SnGeSi2O8 (space group Immm) | MACE-MPA-0 (machine-learned potential) | mean atomic volume: 9.6 Å3/atom
wurtzite CuCl (space group P63mc) | PBE | mean atomic volume: 20.1 Å3/atom; vs measured: volume = 21.25 Å³/atom (diffraction)
AlSb (space group F-43m) | SCAN | mean atomic volume: 29.1 Å3/atom; vs measured: volume = 28.86 Å³/atom (diffraction)
CdSTe4 (space group Pmn2_1, no. 31) | PBEsol | mean atomic volume: 30.9 Å3/atom
Ag4ClI3 (space group P3m1) | PBE+D3(BJ) | mean atomic volume: 29.4 Å3/atom
In3Ga2AlAsN5 (space group P3m1, no. 156), at 8 GPa | PET-OMAD-S+D3(BJ) (machine-learned potential) | mean atomic volume: 13.9 Å3/atom
Sc3AlO6 (space group Cm, no. 8) | PBEsol | mean atomic volume: 11.2 Å3/atom
B2 ScRu, at 4 GPa | PBE | mean atomic volume: 16.1 Å3/atom; vs measured: ScRu (Pm-3m) at ambient pressure: volume = 16.43 Å³/atom (diffraction)
ordered Ba0.5Ca0.5HfO3 (space group Pmm2, no. 25) | r2SCAN | mean atomic volume: 14.0 Å3/atom
ordered Ge0.5Si2.5N4 (space group I-4, no. 82), +3% biaxial strain in the (100) plane | r2SCAN | mean atomic volume: 10.1 Å3/atom
PbAl2TiO6 (space group I-42m, no. 121) | MACE-MPA-0 (machine-learned potential) | mean atomic volume: 10.5 Å3/atom
Cd3Mn2Te5 (space group R-3m, no. 166), +1.5% uniaxial strain along [11-20] | MACE-MPA-0 (machine-learned potential) (remark: not the ground state) | mean atomic volume: 27.4 Å3/atom